First-principles data

Within r2SCANh, covellite CuS (P6_3/mmc, No. 194) is found to have a lattice constant a of 3.776 Å and a lattice constant c of 16.334 Å. Experiment gives it a = 3.79 Å (covellite).
zinc-blende CdSe (F-43m) was studied in r2SCAN+D4, where its lattice constant a equals 6.111 Å. When it is measured, a = 6.05 Å (cubic, 300 K).
Within r2SCAN-L, NbAu2 (P6/mmm, No. 191) is found to have a lattice constant a of 4.696 Å and a lattice constant c of 2.760 Å. In the lab, NbAu2 (P6/mmm) shows a = 4.61, c = 2.72 Å (diffraction).
cubic TiBr4 was studied in HSE06+D3, where its lattice constant a equals 11.008 Å. As measured, it has a = 11.27 Å (D1_1 (SnI4 type), diffraction).
Ag2MoO4 (Fd-3m, No. 227) was studied in vdW-DF2, where its lattice constant a equals 9.620 Å. When Ag2MoO4 (Fd-3m) is measured, a = 9.28 Å (H1_1 (spinel type), diffraction).
ReSi (P2_13, No. 198) was studied in DFT (LDA), where its lattice constant a equals 4.733 Å. In experiments on ReSi (P213), a = 4.775 Å (powder).
BaHgSe2 (Pmc2_1, No. 26) was studied in BLYP, where its lattice constant a equals 4.532 Å, its lattice constant b equals 15.580 Å and its lattice constant c equals 7.914 Å. Experiment gives it a = 4.358, b = 14.881, c = 7.59 Å (153 K, diffraction, on the paper's own axes).
ZnSO4·7H2O (P2_12_12_1, No. 19) was studied in HSEsol, where its lattice constant a equals 6.654 Å, its lattice constant b equals 11.781 Å and its lattice constant c equals 11.912 Å.
aragonite-type SrCO3 was studied in BEEF-vdW, where its lattice constant a equals 6.220 Å, its lattice constant b equals 5.190 Å and its lattice constant c equals 8.494 Å. In the lab, it shows a = 5.11 Å (oP20, on the paper's own axes).
Within DFT (r2SCAN), Tl3PS4 (Pnma, No. 62) is found to have a lattice constant a of 8.916 Å, a lattice constant b of 10.953 Å and a lattice constant c of 9.102 Å. As measured, it has a = 8.733, b = 10.849, c = 8.959 Å (diffraction, on the paper's own axes).
Na2Zn3(SeO3)4 (C2/c) was studied in vdW-DF-cx, where its lattice constant a equals 12.168 Å, its lattice constant b equals 6.673 Å, its lattice constant c equals 14.684 Å and its cell angle β equals 90.39 degrees.
Pd2In3 (P-3m1, No. 164) was studied in B3LYP, where its lattice constant a equals 4.678 Å and its lattice constant c equals 5.644 Å. In experiments on Pd2In3 (P-3m1), a = 4.53, c = 5.5 Å (D5_13 type).
Within r2SCAN-L, Heusler Ni2NbAl is found to have a lattice constant a of 5.967 Å. Measurements on it find a = 5.974 Å (Cu2MnAl type).
CaV2O6 (C2/m, No. 12) was studied in DFT-PBEsol, where its lattice constant a equals 10.460 Å, its lattice constant b equals 3.616 Å, its lattice constant c equals 7.165 Å and its cell angle β equals 101.85 degrees. Experiment gives it a = 10.063, b = 3.674, c = 7.04 Å (powder, synchrotron X-ray diffraction, on the paper's own axes).
Within BLYP, hcp Tb is found to have a lattice constant a of 3.670 Å and a lattice constant c of 5.739 Å. Experimentally, it has a = 3.606, c = 5.697 Å (α, 298 K).
AgSbO3 (Fd-3m, No. 227) was studied in optB86b-vdW, where its lattice constant a equals 10.355 Å. In the lab, AgSbO3 (Fd-3m) shows a = 10.27 Å (powder X-ray diffraction).